* fcc Co, (1 1 0)-oriented surface, 7.5 Å thick film: r2SCAN+rVV10 (remark: doubtful: it includes the strain energy of another functional's geometry) surface formation energy 3.08 J/m² [measured: Co (Fm-3m): mean surface energy = 2.282 J/m² (high temperature, near melting point)]
* Ag (space group Fm-3m): PBEsol mean atomic volume 16.6 Å3/atom [measured: volume = 16.87 Å³/atom (diffraction)]
* monoclinic WMoSi$_4$ (space group #12), (1 0 0)-oriented surface, 8.1 Å thick film: RPBE (remark: doubtful: it includes the strain energy of another functional's geometry) surface formation energy 2.22 J/m²
* rhombohedral FePd (space group #166), (11$\bar{2}$0)-oriented surface, 5.4 Å thick film: r2SCAN net magnetic moment μ 1.72 μB per atom
* monoclinic Al$_4$Ga$_2$PAs$_2$Sb$_3$ (space group #6): PBEsol (remark: doubtful: it includes the strain energy of another functional's geometry) energy of mixing ΔE$_{mix}$ (reference states: Ga$_6$PAs$_2$Sb$_3$ and Al$_6$PAs$_2$Sb$_3$, both in space group Pm) 8.474 meV/atom
* orthorhombic WMoSe$_4$ (space group #59): HSE06 calculated band gap E$_g$ 1.28 eV [measured: Mo0.5W0.5Se2 (monolayer, P63/mmc): optical gap = 1.57 eV (monolayer, 300 K, photoluminescence)]
* tetragonal Ag$_2$GaAlSe$_4$ (space group #82), Cd substitutional on Ga, 1 in every 4 substituted: SevenNet-0 (machine-learned potential) substitutional energy 0.51 eV
* monoclinic In$_4$AlGaP$_4$As$_2$ (space group #8): r2SCAN+D3(BJ) (remark: doubtful: it includes the strain energy of another functional's geometry) E$_{form}$ -0.42 eV per atom